Eu-Cu-Bi compound EuCuBi in No. 194
functional: DFT (r2SCAN)
cell volume per atom: 26.2 Å3/atom

SrCu2As4 in Fddd
functional: DFT (r2SCAN)
cell volume per atom: 21.6 Å3/atom

magnesium carbodiimide (MgCN₂) in No. 166
functional: DFT (PBE)
cell volume per atom: 11.2 Å3/atom

VBO3 in C2/c
functional: DFT (PBE)
cell volume per atom: 8.4 Å3/atom
experimental value: VBO3 (R-3c): volume = 8.64 Å³/atom (diffraction)

Th₇C₅ (thorium carbide) in No. 71
functional: DFT (r2SCAN)
cell volume per atom: 22.3 Å3/atom

Sr₂ZnP₂ (strontium zinc phosphide) in No. 36
functional: LAK
cell volume per atom: 26.6 Å3/atom

Ba₂CuV₂O₈ (barium copper vanadium oxide) in No. 12
functional: r2SCAN+U
cell volume per atom: 17.2 Å3/atom

potassium monoferrite (KFeO₂) in No. 19
functional: r2SCAN+U
cell volume per atom: 16.0 Å3/atom
experimental value: KFeO2 (Pbca): volume = 15.55 Å³/atom (diffraction)

NiAlCrO₄ (nickel aluminum chromium oxide) in No. 4
functional: r2SCAN+U
cell volume per atom: 9.9 Å3/atom

La₃Mn₂Ta₂O₁₂ (lanthanum manganese tantalum oxide) in No. 1
functional: DFT (PBE)
cell volume per atom: 13.5 Å3/atom

BiNiReO₆ (bismuth nickel rhenium oxide) in No. 4
functional: DFT (r2SCAN)
cell volume per atom: 14.8 Å3/atom

caesium hexachloroantimonate (CsSbCl₆) in No. 15, NM calculation
functional: DFT (PBE)
cell volume per atom: 34.5 Å3/atom

TiMnCo₄Si₂ (titanium manganese cobalt silicide) in No. 166
functional: DFT (r2SCAN)
cell volume per atom: 11.3 Å3/atom

MgScAlS₄ (magnesium scandium aluminum sulfide) in No. 82
functional: DFT (PBE)
cell volume per atom: 24.4 Å3/atom

Lu₂BiO₂ (lutetium bismuth oxide) in No. 164
functional: hybrid DFT (HSE06)
cell volume per atom: 18.4 Å3/atom

B19 Ti₂NiCu in No. 25
functional: DFT (r2SCAN)
cell volume per atom: 13.7 Å3/atom

SrRu₂O₆ (strontium ruthenium oxide) in No. 162
functional: DFT (r2SCAN)
cell volume per atom: 13.8 Å3/atom

NaCrV₂O₆ (sodium chromium vanadium oxide) in No. 15
functional: DFT (PBE)
cell volume per atom: 11.9 Å3/atom

Ca₂MnPCl₃ in No. 156
functional: r2SCAN+rVV10
cell volume per atom: 24.6 Å3/atom

Li2Mn2O5 in P-1
functional: DFT (r2SCAN)
cell volume per atom: 9.0 Å3/atom

ScUO₄ (scandium uranium oxide) in No. 13
functional: DFT (r2SCAN)
cell volume per atom: 12.8 Å3/atom

KNiSn2O6 in C2/m
functional: DFT (r2SCAN)
cell volume per atom: 15.9 Å3/atom

Y₂Mg₂S₅ (yttrium magnesium sulfide) in No. 63
functional: r2SCAN+rVV10
cell volume per atom: 20.8 Å3/atom

K₂Mn₃S₄ (potassium manganese sulfide) in No. 21
functional: DFT (r2SCAN)
cell volume per atom: 23.2 Å3/atom